Compound & Space group & Theory & ΔHf [eV atom⁻¹] & observed \\
\hline
hexagonal ZrMn₂ & P6₃/mmc, No. 194 & r²SCAN & -0.2 & formation enthalpy = -74.1 kJ/mol, or -0.256 eV/atom (powder, high-temperature direct synthesis calorimetry) \\
cubic HfTiW₄ & F4̄3m, No. 216 & GGA-PBEsol & 0.0 & - \\
triclinic Co₈SbO₄(PO₄)₃F₄ & P1, No. 1 & r²SCAN+U & -2.0 & - \\
tetragonal Cu₂MgSiTe₄ & I4̄2m, No. 121 & r²SCAN & -0.3 & - \\
orthorhombic Ti₃Co₅ & Cmmm, No. 65 & r²SCAN & -0.3 & - \\
triclinic Na₃₂Mn₇HfO₃₂ & P1, No. 1 & r²SCAN+U & -1.8 & - \\
Zr2N & P42/mnm & r²SCAN & -1.4 & - \\
cubic LaThCo₄ & F4̄3m, No. 216 & GGA-PBEsol & -0.1 & - \\
cubic SmPt₃Se₄ & Pm3̄n, No. 223 & r²SCAN & -0.8 & - \\
triclinic Te₁₇Se₁₂ & P1, No. 1 & r²SCAN+rVV10 & 0.0 & - \\
rhombohedral MnSc₃O₆ & R3̄, No. 148 & r²SCAN & -3.4 & - \\
RbKCO3 & C2/c & HSE & -1.8 & - \\